B1 InN | DFT (PBE) (remark: doubtful) | electronic density of states near the Fermi level (within about 0.4 eV): 0.028 states/eV per atom
TiRu2 (I4/mcm) | DFT (LDA) | electronic density of states near the Fermi level (within about 0.4 eV): 1.069 states/eV per atom
rock-salt HfC (Fm-3m) | DFT (PBEsol) | electronic density of states near the Fermi level (within about 0.4 eV): 0.151 states/eV per atom | intraband plasma frequency ω$_{p}$ (isotropic average): 3.556 eV | ρ$_{0λ}$ averaged over transport directions: 26.94 10⁻¹⁶ Ω m²
TiVRu$_{2}$ (Fm$\bar{3}$m) | DFT (PBEsol) (remark: doubtful) | electronic density of states near the Fermi level (within about 0.4 eV): 0.896 states/eV per atom
LiCa$_{3}$ (Pm$\bar{3}$m) | DFT (PBEsol) | electronic density of states near the Fermi level (within about 0.4 eV): 1.032 states/eV per atom | highest Γ-point phonon frequency of the simulation cell: 212.0 1/cm
MgPbSe2 (P4/mmm) | DFT (r2SCAN) | electronic density of states near the Fermi level (within about 0.4 eV): 0.021 states/eV per atom | ΔH$_{mix}$ relative to PbSe (Fm$\bar{3}$m) and MgSe (Fm$\bar{3}$m): 146.9 meV per atom
SrCd$_{3}$O$_{4}$ (Pm$\bar{3}$m) | DFT (PBEsol) (remark: doubtful) | electronic density of states near the Fermi level (within about 0.4 eV): 0.038 states/eV per atom
ScPb$_{3}$S$_{4}$ (Pm$\bar{3}$m) | DFT (LDA) (remark: doubtful) | electronic density of states near the Fermi level (within about 0.4 eV): 0.444 states/eV per atom
RuRhAl$_{2}$ (P4/mmm), 1:1 superlattice | DFT (PBE) (remark: doubtful) | electronic density of states near the Fermi level (within about 0.4 eV): 0.418 states/eV per atom
AlB$_{2}$ (P6/mmm) | DFT (PBE) | electronic density of states near the Fermi level (within about 0.4 eV): 0.125 states/eV per atom
Bi (Im-3m) | rSCAN | electronic density of states near the Fermi level (within about 0.4 eV): 0.616 states/eV per atom
NbVIr$_{6}$ (Fm$\bar{3}$m) | DFT (PBEsol) | electronic density of states near the Fermi level (within about 0.4 eV): 0.558 states/eV per atom | isotropic shear modulus μ (Hill approximation): 231.1 GPa | Young's modulus (Voigt–Reuss–Hill average): 568.5 GPa | highest Γ-point phonon frequency of the simulation cell: 227.7 1/cm | ΔH$_{mix}$ relative to NbIr$_{3}$ (Pm$\bar{3}$m) and VIr$_{3}$ (Pm$\bar{3}$m): 18.82 meV per atom | Voigt-Reuss-Hill Poisson ratio ν$_{VRH}$: 0.230
Zn$_{4}$Te$_{3}$O (P$\bar{4}$3m) | DFT (PBEsol) (remark: doubtful) | electronic density of states near the Fermi level (within about 0.4 eV): 0.153 states/eV per atom
TaV2B6 (R-3m) | DFT (PBEsol) | electronic density of states near the Fermi level (within about 0.4 eV): 0.426 states/eV per atom | isotropic shear modulus μ (Hill approximation): 232.2 GPa | Young's modulus (Voigt–Reuss–Hill average): 554.8 GPa | highest Γ-point phonon frequency of the simulation cell: 930.4 1/cm | ΔH$_{mix}$ relative to TaB$_{2}$ (P6/mmm) and VB$_{2}$ (P6/mmm): 21.68 meV per atom | Voigt-Reuss-Hill Poisson ratio ν$_{VRH}$: 0.194
FeAg (P4/mmm) | DFT (PBE) | electronic density of states near the Fermi level (within about 0.4 eV): 0.872 states/eV per atom | spin polarization ratio near the Fermi energy: -67.24 % | maximum site-projected spin moment: 2.871 Bohr magnetons
C14 YOs2 (P63/mmc) | DFT (PBE) | electronic density of states near the Fermi level (within about 0.4 eV): 0.922 states/eV per atom
Mg$_{2}$RhAu (P4/mmm) | DFT (LDA) | electronic density of states near the Fermi level (within about 0.4 eV): 0.305 states/eV per atom
CsCl-type NiAl | DFT (PBEsol) | electronic density of states near the Fermi level (within about 0.4 eV): 0.418 states/eV per atom
Ag (Fm$\bar{3}$m) | vdW-DF-cx | electronic density of states near the Fermi level (within about 0.4 eV): 0.284 states/eV per atom
RuRh (P4/mmm) | optB86b-vdW | electronic density of states near the Fermi level (within about 0.4 eV): 1.127 states/eV per atom
CsCl-type TaMo, 1:1 superlattice | DFT (PBEsol) | electronic density of states near the Fermi level (within about 0.4 eV): 0.657 states/eV per atom | intraband plasma frequency ω$_{p}$ (isotropic average): 8.186 eV | ρ$_{0λ}$ averaged over transport directions: 6.680 10⁻¹⁶ Ω m²
AlB2-type TiB2 (P6/mmm) | DFT (r2SCAN) | electronic density of states near the Fermi level (within about 0.4 eV): 0.123 states/eV per atom
AgPb (P4/mmm) | DFT (PBEsol) | electronic density of states near the Fermi level (within about 0.4 eV): 0.366 states/eV per atom | isotropic shear modulus μ (Hill approximation): 7.49 GPa | Young's modulus (Voigt–Reuss–Hill average): 21.65 GPa | highest Γ-point phonon frequency of the simulation cell: 102.2 1/cm | Voigt-Reuss-Hill Poisson ratio ν$_{VRH}$: 0.446 | longitudinal wave velocity of the polycrystalline aggregate: 2.590 km/s
MgBe (Pmma) | DFT (PBEsol) | electronic density of states near the Fermi level (within about 0.4 eV): 0.240 states/eV per atom | highest Γ-point phonon frequency of the simulation cell: 427.3 1/cm
rock-salt TiN (Fm-3m) | DFT (PBEsol) | electronic density of states near the Fermi level (within about 0.4 eV): 0.398 states/eV per atom | isotropic shear modulus μ (Hill approximation): 187.8 GPa | Young's modulus (Voigt–Reuss–Hill average): 466.1 GPa | stiffness matrix element C11: 606.6 GPa | stiffness matrix element C12: 146.6 GPa | stiffness matrix element C44: 163.9 GPa [measured: shear modulus = 173 GPa (Brillouin scattering), Young's modulus = 350 GPa, C11 = 625 GPa (cubic), C12 = 165 GPa (cubic), C44 = 163 GPa (cubic)]
bcc W | LAK | electronic density of states near the Fermi level (within about 0.4 eV): 0.371 states/eV per atom
Mg3Cd (P63/mmc) | DFT (r2SCAN) (remark: doubtful: the k-mesh, or the interpolation on it, may be too coarse) | electronic density of states near the Fermi level (within about 0.4 eV): 0.287 states/eV per atom
Sr$_{5}$Pb$_{3}$ (I4/mmm) | SCAN (remark: doubtful) | electronic density of states near the Fermi level (within about 0.4 eV): 0.587 states/eV per atom
cubic NbC | WC | electronic density of states near the Fermi level (within about 0.4 eV): 0.361 states/eV per atom
body-centered cubic V | MS2 | electronic density of states near the Fermi level (within about 0.4 eV): 1.616 states/eV per atom
cubic TaC | DFT (PBE) | electronic density of states near the Fermi level (within about 0.4 eV): 0.320 states/eV per atom | intraband plasma frequency ω$_{p}$ (isotropic average): 8.156 eV | ρ$_{0λ}$ averaged over transport directions: 7.073 10⁻¹⁶ Ω m² [measured: plasma energy = 7.9 eV (fit to optical phase data)]
AlB2-type VB2 (P6/mmm) | DFT (PBE) | electronic density of states near the Fermi level (within about 0.4 eV): 0.408 states/eV per atom